Calculated properties

Q: What does DFT-PBEsol give for rhombohedral CdPb3Te4 in R-3m?
A: The calculated Eg is 0.29 eV.

Q: What does DFT-PBEsol give for Sn2GeSeTe2 in P3m1?
A: The calculated Eg is 0.18 eV.

Q: What does DFT-r2SCAN give for rhombohedral GaInO3 in R3c (under biaxial strain of +1.6% in the (11-20) plane, other dimensions fixed)?
A: The calculated Eg is 2.14 eV.
Measurements on unstrained GaInO3 (β-Ga2O3 type, C2/m) find a band gap of 3.3 eV (approximate).

Task: estimate the DFT-r2SCAN result for tetragonal ordered Sn0.125Si0.875 in P-4m2.
Answer: calculated Eg 0.46 eV

Q: What does GW (G0W0@PBEsol) give for orthorhombic TlI?
A: The calculated Eg is 2.98 eV.
As measured, TlI (Cmcm) has a band gap of 2.79 eV.

Task: estimate the DFT-PBEsol result for tetragonal PdK2F4 in I4/mmm ((001) in-plane biaxial strain of -1%).
Answer: calculated Eg 0.00 eV

Q: What does DFT (LDA) give for wurtzite GaP in P63mc?
A: The calculated Eg is 1.12 eV.
Experimentally, GaP (P63mc) has a band gap of 2.19 eV (nanostructure, film, 10 K, photoluminescence excitation).

Q: What does HSE06@PBE give for a sheet of AlSe?
A: The calculated Eg is 2.32 eV.

Q: What does r²SCAN+rVV10 give for VSn2Se6 in P-3m1?
A: The calculated Eg is 0.00 eV.

Task: estimate the HSEsol result for Ca4Sc2Mn2O11 in P4/mmm (on the lattice of Ca4Al2Mn2O11).
Answer: calculated Eg 2.11 eV

Q: What does SCAN give for BeZnSTe in Cm?
A: The calculated Eg is 2.05 eV.

Q: What does DFT-PBEsol give for HfZr2TiO8 in C222 (-1% biaxial strain in the (001) plane)?
A: The calculated Eg is 3.01 eV.

Task: estimate the DFT-PBEsol result for orthorhombic RhGe (strained +3.6% in shear between [001] and [010]).
Answer: calculated Eg 0.00 eV
In the lab, unstrained RhGe (Pnma) shows a band gap of 0 eV (a metal, no gap).

Q: What does r²SCANh give for YLuAl2O6 in P-3m1?
A: The calculated Eg is 5.00 eV.

Task: estimate the LAK result for rhombohedral ordered Ge0.625Si0.375 in R3m (+2.25% [0001] uniaxial strain, lateral dimensions fixed).
Answer: calculated Eg 0.88 eV

Task: estimate the PBE0 result for rhombohedral V2InTlO6 in R3.
Answer: calculated Eg 4.22 eV

Q: What does GW (G0W0@PBEsol) give for LT-PtTiGe ((001) in-plane biaxial strain of +1.6%)?
A: The calculated Eg is 1.14 eV.

Q: What does HSE03 give for rhombohedral ZnCaO2 in R-3m (R-3m ordering, 25% unlike pairs)?
A: The calculated Eg is 3.70 eV.

Task: estimate the DFT-HSE06 result for trigonal Ge2Si in P-3m1.
Answer: calculated Eg 0.93 eV

Q: What does DFT-PBE give for tetragonal Al8Mn4Sc in I4/mmm (uniaxial strain ∥ [100]: +1.5%)?
A: The calculated Eg is 0.00 eV.

Q: What does DFT-PBE give for tetragonal Fe5B2Si in I4/mcm ((001) in-plane biaxial strain of -2.4%)?
A: The calculated Eg is 0.00 eV.
In experiments on unstrained Fe5B2Si (I4/mcm), the band gap is 0 eV (metallic, no gap).

Q: What does GW (G0W0@PBE) give for orthorhombic ordered Sn0.5Ge0.5O2 in Cmmm?
A: The calculated Eg is 2.09 eV.

Q: What does DFT-HSE06 give for InP ((001) in-plane biaxial strain of -2%)?
A: The calculated Eg is 1.37 eV.
Measurements on InP (F-43m) find a band gap of 1.3 eV (p-type).

Task: estimate the HSE06@PBE result for tetragonal WHfO5 in I4mm (5 GPa).
Answer: calculated Eg 3.36 eV